| compound | symmetry | system | functional | remark | result | experiment |
|---|---|---|---|---|---|---|
| CuZr2N3 | Pnma | no spin | r²SCAN | - | density 6.64 g/cm³; cohesive energy 6.26 eV/atom | - |
| CaB₂O₄ | P2₁/c, #14 | - | r²SCAN | - | shear modulus 107 GPa; Young's modulus 265 GPa | - |
| Na₂NiCoO₄ | Imma, #74 | - | r²SCAN | - | volume 9.4 Å³/atom | - |
| SmAgUO₅ | P2₁/c, #14 | - | r²SCAN | - | volume 14.9 Å³/atom | - |
| Ga₂IrO₅ | P2/m, #10 | - | r²SCAN | - | density 7.87 g/cm³; energy above competing phases 55 meV/atom; cohesive energy 4.98 eV/atom; states at Fermi level 0.10 per eV per atom | - |
| Ca₅Fe₆O₁₄ | R-3, #148 | - | r²SCAN | - | gain of the lowest order found, collinear or not, over the try's own 15.0 meV per magnetic atom; gain of a non-collinear order with the crystal held 20.4 meV per magnetic atom; angle between the nearest spins that lie on no one line 120 °; gain of a non-collinear order over the lowest collinear one 15.0 meV per magnetic atom; gain of a non-coplanar order over the lowest flat or collinear one 0.0 meV per magnetic atom; lead of the lowest order, collinear or not, over parallel spins 190 meV per magnetic atom | - |
| MoAgSbS | P63mc | - | r2SCAN+rVV10 | - | formation energy -0.24 eV/atom | - |
| Ga2MoO6 | Pbcn | - | r2SCAN+rVV10 | - | formation energy -2.09 eV/atom | - |
| Ca₄MgPdSi₂ | I4/mcm, #140 | temperature: 300 | Boltzmann equation in PET-MAD, on a structure that the potential relaxed and DFT didn't | without scattering by electrons; metallic, and in good metals electrons carry most of the heat; the lattice part leaves out scattering by electrons, so may be too high | lattice thermal conductivity along b at 300 K by the Boltzmann equation in a learned potential 1.86 W/(m K); lattice thermal conductivity along c at 300 K by the Boltzmann equation in a learned potential 4.22 W/(m K) | - |
| Fe₂GeO₅ | Ima2, #46 | (301) facet | r²SCAN | may be polar | surface energy 0.92 J/m2 | - |
| LiAlSi2 | Imm2 | - | r²SCAN | - | net magnetic moment 0.00 μB/atom | - |
| Cd₂TaN₃ | Cmc2₁, #36 | (100) facet | r²SCAN | - | ionization energy 5.20 eV | - |
| Zr₆MnRu₃Al₂O₂ | R-3m, #166 | - | PBEsol | - | formation energy -1.20 eV/atom | - |
| Mg₃IrO₆ | R-3, #148 | - | HSE06 | - | computed least direct gap 2.00 eV; density 5.56 g/cm³; energy above competing phases 43 meV/atom | - |
| GeTaWS₇ | P2/m, #10 | - | PET-MAD, harmonic, on a structure that the potential relaxed and DFT didn't | - | lowest optical phonon at Γ (negative if imaginary) by a learned potential 2 cm⁻¹; highest phonon at Γ without the LO shift by a learned potential 459 cm⁻¹; lowest phonon among the waves that double the cell (negative if imaginary) by a learned potential 1 cm⁻¹; most imaginary phonon (negative, or 0 if there is none) by a learned potential 0 cm⁻¹; top of the phonon spectrum by a learned potential 461 cm⁻¹; mean phonon frequency by a learned potential 245 cm⁻¹ | - |
| LaCoO₃ | C2/c, #15 | - | HSE06 | - | computed least direct gap 2.63 eV; density 7.21 g/cm³; energy above competing phases 2 meV/atom | LaCoO3 (perovskite, R-3c): density = 7.3 g/cm³ (from unit-cell volume); LaCoO3 (rhombohedral distorted perovskite, R-3c): band gap = 0.6 eV |